Simulation summary

GGA-PBEsol run on LuCl3 (space group P63/m), on the lattice of NpCl3 finished: Voigt–Reuss–Hill shear modulus = 10.01 GPa, Hill Young's modulus E_H = 26.27 GPa, elastic stiffness coefficient c11 = 42.55 GPa, elastic stiffness coefficient c12 = 8.75 GPa, elastic stiffness coefficient c13 = 32.96 GPa
BLYP run on Co2AgNi5 (space group P2), +1.5% biaxial strain in the (001) plane finished: magnetic moment = 0.79 μ_B/atom
optPBE-vdW run on BiVO4 (space group Cmcm, #63) finished: V/N = 16.5 Å³ per atom [measured: BiVO4 (Pbcn): volume = 13.44 Å³/atom (diffraction)]
r²SCAN run on Mg2YSbO6 (space group R3, #146) finished: V/N = 11.6 Å³ per atom
SevenNet-0 (machine-learned potential) run on Ti3CrN4 (space group R-3m, #166) finished: Voigt–Reuss–Hill shear modulus = 81.51 GPa, Hill Young's modulus E_H = 222.8 GPa, elastic stiffness coefficient c11 = 388.8 GPa, elastic stiffness coefficient c12 = 229.7 GPa, elastic stiffness coefficient c13 = 219.8 GPa, elastic stiffness coefficient c33 = 393.5 GPa
PBEsol+D3(BJ) run on Kr (space group Im-3m, #229) finished: calculated minimum vertical band gap = 7.151 eV [measured: Kr (solid, Fm-3m): band gap = 11.7 eV (from Wannier series limit, n=2 and 3 lines, optical exciton series)]
r²SCAN run on Na2SnI4 (space group Cmmm, #65) finished: heat of formation = -1.22 eV atom⁻¹
GGA-PBEsol run on Sn6Te5Se (space group C2/m, #12) finished: Voigt–Reuss–Hill shear modulus = 29.37 GPa, Hill Young's modulus E_H = 73.18 GPa, Poisson's ratio (Hill) = 0.246, longitudinal sound velocity v_l (polycrystalline) = 3.652 km/s, polycrystalline shear wave velocity = 2.120 km/s, elastic Debye temperature θ_D = 224.8 K
r²SCAN run on TaAu3 (space group Pmmn, #59) finished: heat of formation = -0.01 eV atom⁻¹
GGA-PBEsol run on Co7Au2 (space group P-31m) finished: V/N = 12.0 Å³ per atom
GGA-PBEsol run on cubic K2SnCl6 finished: V/N = 27.4 Å³ per atom [measured: volume = 27.45 Å³/atom (diffraction)]
GFN1-xTB (tight binding) run on InAl2P2As (space group P3m1, #156) (remark: without LO-TO splitting) finished: top zone-centre optical mode = 396 cm⁻¹
HSE run on Bi2AlS4I (space group C2/m, #12), +1% isotropic strain within the (001) plane finished: calculated minimum vertical band gap = 2.258 eV, optical transition energy (median) = 4.713 eV
BEEF-vdW run on KLaI4 (space group P4/mmm) finished: K_0 = 18 GPa
OFR2 run on CaRh3Ge2 (space group P6/mmm), -2% uniaxial strain along [0001] (remark: doubtful: the k-mesh, or the interpolation on it, may be too coarse) finished: average DOS within approximately ±0.2 eV of the Fermi level = 0.309 states/eV per atom
GGA-PBEsol run on TaRuCo2 (space group I4/mmm, #139) finished: V/N = 12.5 Å³ per atom
GGA-PBEsol run on ordered In2.5Al0.5As0.5P3.5 (space group R3m, #160) finished: V/N = 24.2 Å³ per atom
GGA-PBEsol run on MgAg2MoSe4 (space group I-4, #82) (remark: not the ground state) finished: Voigt–Reuss–Hill shear modulus = 10.72 GPa, Hill Young's modulus E_H = 30.23 GPa, elastic stiffness coefficient c11 = 67.24 GPa, elastic stiffness coefficient c12 = 50.82 GPa, elastic stiffness coefficient c13 = 51.57 GPa, elastic stiffness coefficient c33 = 63.58 GPa
LDA run on MnH2 (space group I4/mmm, #139) (remark: not the ground state) finished: magnetic moment = 0.00 μ_B/atom
PET-OMat-S (machine-learned potential) run on Sc3GeN (space group Pm-3m), at 6 GPa finished: V/N = 15.9 Å³ per atom
BEEF-vdW run on LiYbTe2 (space group R-3m, #166) finished: elastic stiffness coefficient c13 = 17.68 GPa, elastic stiffness coefficient c33 = 55.85 GPa, elastic stiffness coefficient c44 = 16.02 GPa, Poisson's ratio (Hill) = 0.247, longitudinal sound velocity v_l (polycrystalline) = 3.127 km/s, polycrystalline shear wave velocity = 1.812 km/s
r²SCAN+SOC run on Lu3Rh2Pt (space group P4/mmm) finished: heat of formation = -1.13 eV atom⁻¹
LDA run on C12H10P2Te2 (space group P1, #1) (remark: doubtful: it includes the strain energy of another functional's geometry) finished: heat of formation = 0.18 eV atom⁻¹
MACE-MPA-0 (machine-learned potential) run on GaAl4BP6 (space group Cm), +1% uniaxial strain along [010] finished: V/N = 19.4 Å³ per atom
ωB97X run on ordered Hf0.5Zr0.5SiC2 (space group P3m1, #156) finished: calculated bandgap energy = 5.86 eV
GGA-PBEsol run on Sc5IrIn4 (space group P4/mmm) finished: spectral reflectance at 589 nm = 54.07 %, real part of the complex refractive index at 589 nm = 3.158, optical constant k at λ = 589 nm = 3.196, real part of the complex refractive index at 193 nm = 0.766, optical constant k at λ = 193 nm = 2.317
PET-OMAD-S (machine-learned potential) run on Lu3CP (space group Cmcm) finished: wavenumber of the lowest-lying optical phonon at the Brillouin zone centre (negative if imaginary) = 74.75 cm⁻¹
r²SCAN run on NiTe5 (space group Cmmm) finished: heat of formation = 0.00 eV atom⁻¹
HSE run on Pd7Ge (space group Fm-3m, #225) finished: V/N = 14.8 Å³ per atom
r²SCAN run on Hg7Se5Te2 (space group R3m, #160), -1.5% isotropic strain within the (0001) plane finished: V/N = 30.8 Å³ per atom
rev-vdW-DF2 run on Ti2VS2Se4 (space group P3m1, #156) finished: ρ = 4.705 g cm⁻³, mean nearest-neighbour (NN) spacing = 2.501 Å, unit cell dimension a = 3.373 Å, unit cell dimension c = 18.87 Å, ⟨d⟩ from the Ti site to its 6 NNs = 2.547 Å
DD-r²SCANH run on Nb2O5 (space group C2/m, #12), [001]–[010] shear strain: +1.5% finished: calculated bandgap energy = 5.10 eV [measured: Nb2O5 (phase not stated): band gap = 3.4 eV (n-type)]